Computed values

PET-MAD-S 1.6+D3(BJ) (machine-learned potential) run on C₇H₇NO₃S [P1̄] finished: volume per atom = 10 Å^3/atom [lab value: volume = 10.10 Å³/atom (120 K, diffraction)]
hybrid DFT (HSE06) run on Mn₂Ag₅Ga [P2/m] finished: calculated band gap = 0.0 eV
LAK run on HfRu₃C [Pm3̄m], (110) plane strained biaxially by +1.6%, remaining dimensions unchanged finished: electronic density of states near the Fermi level (within about 0.2 eV) = 0.274 states/eV per atom
DFT (r2SCAN) run on AgInTe₂ [P3m1], (0001) biaxial strain, ε = +0.8% finished: electronic density of states near the Fermi level (within about 0.2 eV) = 0.126 states/eV per atom
MACE-MPA-0 (machine-learned potential) run on IrPb₂ [C2/m] finished: bulk modulus K = 74 GPa
DFT-PBEsol run on Pb₄GeTe₅ [I4] finished: E_form = -0.3 eV/atom
hybrid DFT (HSE06) run on La₂Ir₃GaSi₄ [P4̄m2] (remark: doubtful: it includes the strain energy of another functional's geometry) finished: E_form = -1.0 eV/atom
rVV10 run on NbHf₂Se₂Te₄ [P3m1], with the lattice vectors of NbMo₂Se₂Te₄ finished: electronic density of states near the Fermi level (within about 0.2 eV) = 0.879 states/eV per atom
DFT (r2SCAN) run on TiRu₂Ni [P4/mmm] finished: elastic stiffness c13 = 218.2 GPa, elastic stiffness c33 = 299.5 GPa, elastic stiffness c44 = 158.7 GPa, Poisson's ratio (Hill) = 0.314, longitudinal wave speed c_L in a polycrystal = 6.337 km s⁻¹, polycrystalline transverse sound velocity = 3.299 km s⁻¹
DFT (r2SCAN) run on WSi [P4/nmm] finished: E_form = -0.2 eV/atom
DFT (LDA) run on YScZnIn [P-43m] (remark: doubtful: it includes the strain energy of another functional's geometry) finished: energy relative to the F4̄3m ordering = -10.22 meV per atom
PET-OMat-S (machine-learned potential) run on Na₃NbS₂Se₂ [Cmm2] finished: bulk modulus K = 8 GPa
DFT (LDA) run on CO2 [P42/mnm] finished: minimum optical phonon frequency ω_min at the Γ point (imaginary modes negative) = 121.1 cm⁻¹
TPSS run on SrCaW2O8 [I-4] finished: volume per atom = 14 Å^3/atom
MACE-MPA-0 (machine-learned potential) run on In₂Al₅P₅Sb₂ [R3m] (remark: without LO-TO splitting) finished: highest phonon wavenumber at q = 0 (without LO–TO splitting) = 421 cm⁻¹
DFT-PBEsol run on Ti₄CoCu [P4/mmm], (110) biaxial strain, ε = -1% finished: out-of-plane strain ε_⊥ for the (110) orientation = 1.025 %